DFT results

Within SevenNet-0 (machine-learned potential), ferroelectric LiTaO3 [R3c] is found to have an atomic volume of 10.9 Å3/atom. Experiment gives LiTaO3 (R3c) a volume of 10.56 Å³/atom (diffraction). Within LDA, the (10-10) surface of Re3Co [P63/mmc] (9.2 Å film) is found to have a work function of 5.00 eV. Within PBE, orthorhombic Sr$_2$HfO$_4$ [Pbam] is found to have an atomic volume of 15.2 Å3/atom. Within PBE, monoclinic FeNiB$_2$ [P2$_1$/m] is found to have an atomic volume of 7.9 Å3/atom. Within PET-OMat-S (machine-learned potential), a neutral missing Pt atom in a sheet of PtSe$_2$ (36-atom cell, Pt-rich) is found to have a defect formation enthalpy ΔH$_f$ of 3.36 eV. Within r2SCAN+rVV10, rhombohedral YCl [R$\bar{3}$m] is found to have a N(E) within ~0.2 eV of E$_F$ of 1.705 states/eV per atom and a Fermi-surface average of v$_F$ of 0.963 10⁵ m/s. The (001) surface plane of B1 YSb (6.1 Å film) was studied in PBEsol, where its mean NN distance equals 3.047 Å, its extent of the slab's atomic coordinates along the surface normal equals 3.376 Å and its minimum atomic pair distance r$_{min}$ equals 3.047 Å. The (001) surface plane of fcc Ir (9.6 Å film) was studied in MEAM (force field), where its specific surface energy equals 2.91 J m-2. Within PBE+D3, orthorhombic Mg$_2$ZnO$_3$ [Immm] is found to have a theoretical bandgap energy of 2.79 eV. The (11$\bar{2}$0) surface plane of trigonal ordered Cd$_{0.5}$Zn$_{0.5}$Te [P3m1] (6.6 Å film) was studied in PBE0@PBE, where its theoretical min. direct gap equals 3.378 eV. An ultrathin sheet of 2H-WTe$_2$ (1 layer) was studied in LDA, where its E$_{vac}$ − E$_{CBM}$ equals 3.73 eV. Within PBEsol, the (11$\bar{2}$0) surface plane of trigonal ordered Ga$_{0.25}$Al$_{0.75}$N [P3m1] (6.3 Å film) is found to have a VBM depth below vacuum of 5.88 eV. The (100) surface plane of orthorhombic CrCTe [Pmn2$_1$] (6.8 Å film) was studied in PBE, where its mean NN distance equals 1.993 Å, its extent of the slab's atomic coordinates along the surface normal equals 5.958 Å and its minimum atomic pair distance r$_{min}$ equals 1.906 Å. Within LDA, the (100) surface plane of polar orthorhombic ZrO$_2$ (5.3 Å film) is found to have an E$_{vac}$ − E$_{CBM}$ of 4.12 eV. Experiment gives ZrO2 (phase not stated) an electron affinity of 2.4 eV. Within EAM (force field), the (100) surface plane of monoclinic AgPt$_3$Au$_2$ [C2] (4.6 Å film) is found to have a specific surface energy of 1.34 J m-2. trigonal PdNiSi [P3m1] was studied in PBEsol, where its min. optical phonon freq. at Γ (imag. as negative) equals 112.8 cm^-1. TaTiSi2 [R-3m] was studied in PBE, where its N(E) within ~0.4 eV of E$_F$ equals 0.548 states/eV per atom. rock-salt NaCl [Fm$\bar{3}$m] was studied in MACE-MPA-0 (machine-learned potential), where its atomic volume equals 23.3 Å3/atom. Experiment gives it a volume of 22.43 Å³/atom (diffraction). monoclinic NiZnGa$_4$ [C2/m] was studied in PET-OMat-S (machine-learned potential), where its bulk modulus B equals 71 GPa. orthorhombic SrHfTe$_6$ [Amm2] was studied in PBE+D3(BJ), where its atomic volume equals 29.1 Å3/atom. The (100) surface plane of orthorhombic ordered Ga$_{0.2}$Al$_{0.8}$As [Imm2] (8.1 Å film) was studied in RPBE (remark: doubtful: the k-points may have missed a band edge, or a crossing of bands), where its theoretical bandgap energy equals 1.28 eV. Within HSE06, the (11$\bar{2}$0) surface plane of trigonal ordered In$_{0.5}$Al$_{0.5}$N [P3m1] (5.0 Å film) is found to have an E$_{vac}$ − E$_{CBM}$ of 4.09 eV. A neutral H interstitial in Mg2GaAl3O8 [C2/m] (28-atom cell) was studied in LDA, where its theoretical maximum bandgap in the neighbourhood of the Fermi energy equals 2.873 eV and its theoretical HOMO-LUMO energy gap ΔE$_{HL}$ equals 0.000 eV. Within PBEsol, inverse perovskite Ba$_3$PbO [Pm$\bar{3}$m] is found to have an atomic volume of 32.4 Å3/atom. In experiments on it, the volume is 32.54 Å³/atom (diffraction).